Calculated properties

| Crystal | Symmetry | Method | Bulk modulus [GPa] | observed |
|---|---|---|---|---|
| orthorhombic NbLiO3 | #62 | DFT-r2SCAN | 79 | NbLiO3 (R3c): bulk modulus = 112 GPa |
| GdIBr2 | C2/m | r2SCAN+rVV10 | 13 | - |
| tetragonal Ti5Si4 | #92 | DFT-r2SCAN | 151 | - |
| cubic NiGe53 | #216 | DFT-r2SCAN | 71 | - |
| La3Ni3Al | Cmcm | DFT-r2SCAN | 64 | - |
| tetragonal CoSrLi2O4 | #121 | DFT-r2SCAN | 89 | - |
| monoclinic Sn2Mg2As3P | #5 | DFT-r2SCAN | 55 | - |
| cubic YB12 | #225 | r2SCAN+rVV10 | 225 | - |
| monoclinic Mo2V2C3 | #12 | DFT-PBEsol | 262 | - |
| cubic Cs2CdFeC6N6 | #225 | DFT-r2SCAN | 54 | - |
| trigonal Ga4In2O9 | #165 | r2SCAN+rVV10 | 215 | - |
| orthorhombic Ag5Sb | #65 | r2SCAN+rVV10 | 99 | - |
| hexagonal Be3PdNb2 | #194 | DFT-r2SCAN | 173 | - |
| monoclinic UCa5N5 | #12 | r2SCAN+rVV10 | 107 | - |
| Y3GaS2 | Cmcm | r2SCAN+rVV10 | 91 | - |
| Y9Ga5S21 | R3 | DFT-r2SCAN | 62 | - |
| Mg2HgCdSe4 | P-4m2 | r2SCAN+rVV10 | 52 | - |
| monoclinic Lu11Y12PdO48 | #8 | DFT-r2SCAN | 163 | - |
| C40 VSi2 | - | DFT-PBEsol | 188 | bulk modulus = 167.2 GPa (single crystal, Hill average of measured single-crystal elastic constants) |
| rhombohedral Al3MnTa2 | #166 | r2SCAN+rVV10 | 164 | - |
| monoclinic FeCrAs4 | #10 | DFT-r2SCAN | 107 | - |
| trigonal Cd2HgTe3 | #156 | DFT-r2SCAN | 40 | - |
| monoclinic CrMoC | #14 | DFT-r2SCAN | 208 | - |
| MnFe6Ga6 | Immm | DFT-r2SCAN | 130 | - |